Within r²SCAN, FeNi3B2 [Fmm2] (remark: not the ground state) is found to have a density of electronic states g(E) within roughly 0.2 eV on either side of the Fermi level of 0.579 states/eV per atom, a spin polarisation of the electronic states near the Fermi level of -43.43 % and a maximum local spin moment of 2.648 μB. D023 MnPd3 [I4/mmm] was studied in GGA-PBE, where its formation energy equals -0.22 eV per atom. Within GGA-PBE, B2 MnNi [Pm-3m] (remark: not the ground state) is found to have a net magnetic moment μ of 0.00 Bohr magnetons per atom. BST50 [P4/mmm] (ε_biax = -1.5% in the (001) plane) was studied in rigid-ion Morse (force field), where its V/N equals 12.3 Å³/atom. Within GGA-PBE, MnP-type nickel germanide (under uniaxial strain of +2% in the [010] direction, other dimensions fixed) is found to have a density of electronic states g(E) within roughly 0.2 eV on either side of the Fermi level of 0.314 states/eV per atom, a strain-induced change in total energy of 3.054 meV atom⁻¹ and a uniaxial stress (+ tensile, − compressive) of 3.551 GPa. orthorhombic dinickel germanide was studied in GGA-PBE, where its a-axis lattice constant equals 5.159 Å, its b lattice parameter equals 3.839 Å, its unit cell dimension c equals 7.274 Å, its crystal density equals 8.762 g/cm³, its avg. NN distance rNN equals 2.393 Å and its shortest center-to-vertex distance in the Ge coordination polyhedron equals 2.375 Å. Within GGA-PBEsol, iron phosphate [Cmcm] (ε_biax = +1% in the (001) plane) is found to have a maximum local spin moment of 3.858 μB. In experiments on FePO4 (Pnma), the ordered moment is 4.15 μB (for Fe, at 2 K, by neutron diffraction, on a powder). Within LDA, paraelectric LiNbO3 [R-3c] is found to have a hole effective mass mh* harmonically averaged over directions of 1.769 mₑ. Within HSE, a 2D form of indium(III) telluride (lattice fixed to that of Sb2Te3) is found to have a computed smallest valence-to-conduction band gap at the same k-point of 1.542 eV. wurtzite-derived zinc silicon nitride (uniaxial [001] strain of -1%) was studied in PET-MAD-S 1.6 (machine-learned potential), where its V/N equals 10.2 Å³/atom. BaPbTi2O6 [Pmm2] (uniaxial [001] strain of +2%) was studied in GGA-PBEsol, where its V/N equals 12.8 Å³/atom. Within GGA-PBEsol, Cs2LiAsI6 [P4/mmm] (ε_biax = +3% in the (001) plane) is found to have an a-axis lattice constant of 5.875 Å, a unit cell dimension c of 11.68 Å, a crystal density of 4.567 g/cm³, an avg. NN distance rNN of 3.085 Å, a shortest center-to-vertex distance in the Li coordination polyhedron of 2.937 Å and a d_max from Li to its first coordination shell of 3.053 Å. Within LDA, calcium zirconate [P3m1] is found to have a wavenumber of the lowest-lying optical phonon at the Brillouin zone centre (negative if imaginary) of 172.9 1/cm, an average ε∞ of 4.671, a zero-frequency electronic refractive index (directional average) of 2.161 and a Δn (ne − no) of -0.067. When CaZrO3 (orthorhombic perovskite, Pnma) is measured, the refractive index is 2.05 (at 589 nm, least principal value). CaPbZr2O6 [P4/mmm] was studied in r²SCAN, where its V/N equals 14.1 Å³/atom. Within GGA-PBEsol, Ni [Fm-3m] is found to have a density of electronic states g(E) within roughly 0.2 eV on either side of the Fermi level of 1.663 states/eV per atom, an average vF of 2.837 10⁵ m/s, a spin polarisation of the electronic states near the Fermi level of -79.29 %, a Hill shear modulus of 106.2 GPa, a Young's modulus (Voigt–Reuss–Hill average) of 275.6 GPa and an elastic tensor component C11 of 315.7 GPa. Experiment gives Ni (Fm-3m) a shear modulus of 75.8 GPa (293 K), a Young's modulus of 210 GPa (298 K) and a C11 of 246.5 GPa (fcc). W2Ni [Fm-3m] was studied in r2SCAN+rVV10, where its density of electronic states g(E) within roughly 0.2 eV on either side of the Fermi level equals 1.194 states/eV per atom and its average vF equals 4.009 10⁵ m/s. Within GGA-PBEsol, CdMn2SiO6 [P-3m1] (remark: not the ground state) is found to have a formation energy of -1.53 eV per atom. Within r²SCAN, CoNiPAs [Pmm2] (at 8 GPa) is found to have an a-axis lattice constant of 3.431 Å, a b lattice parameter of 4.881 Å, a unit cell dimension c of 5.905 Å, a crystal density of 7.506 g/cm³, an avg. NN distance rNN of 2.294 Å and a shortest center-to-vertex distance in the Co coordination polyhedron of 2.261 Å. Within GGA-PBEsol, hafnium silicate [Cmmm] is found to have a V/N of 10.2 Å³/atom. In experiments on HfSiO4 (I41/amd), the volume is 10.73 Å³/atom (diffraction). Be3MgO4 [Amm2] was studied in GGA-PBE, where its formation energy equals -2.61 eV per atom. ScTiCo4 [F-43m] was studied in SevenNet-0 (machine-learned potential), where its V/N equals 12.8 Å³/atom. A sheet of CuI was studied in LDA, where its EA equals 2.23 eV. MgPbO2 [P4mm] was studied in r²SCAN, where its hole effective mass mh* harmonically averaged over directions equals 1.300 mₑ. Within PW91, KNaO [F-43m] is found to have a V/N of 18.9 Å³/atom. Within r²SCAN, MnFe2Pd4Ni5 [Pmm2] (ε_biax = -2% in the (001) plane) is found to have a net magnetic moment μ of 1.25 Bohr magnetons per atom. Within LDA, GeSi2 [P3m1] (+1% uniaxial strain along [0001]) is found to have an electron effective mass m* of 0.26 mₑ. TiMoAl6 [Cmmm] was studied in PBEsol+SOC, where its density of electronic states g(E) within roughly 0.2 eV on either side of the Fermi level equals 0.256 states/eV per atom. Dy2Co3Cu9Si7 [P-6] was studied in GGA-PBE, where its V/N equals 13.6 Å³/atom. CaCd2As2 [P-3m1] (ε_biax = -1.5% in the (0001) plane) was studied in SevenNet-0 (machine-learned potential), where its V/N equals 24.6 Å³/atom. In experiments on unstrained CaCd2As2 (P-3m1), the volume is 23.99 Å³/atom (diffraction). Within r²SCAN, BaSnP2O8 [C2/m] is found to have a static dielectric constant ε0 of 9.8. IrNiGe2 [Pmn21] was studied in GGA-PBE, where its density of electronic states g(E) within roughly 0.2 eV on either side of the Fermi level equals 0.185 states/eV per atom. Within MACE-MPA-0 (machine-learned potential), NiAgAl2 [R-3m] is found to have a Hill shear modulus of 36.08 GPa, a Young's modulus (Voigt–Reuss–Hill average) of 96.69 GPa, an elastic tensor component C11 of 144.0 GPa, an elastic tensor component C12 of 81.73 GPa, an elastic tensor component C13 of 61.64 GPa and an elastic tensor component C33 of 214.9 GPa.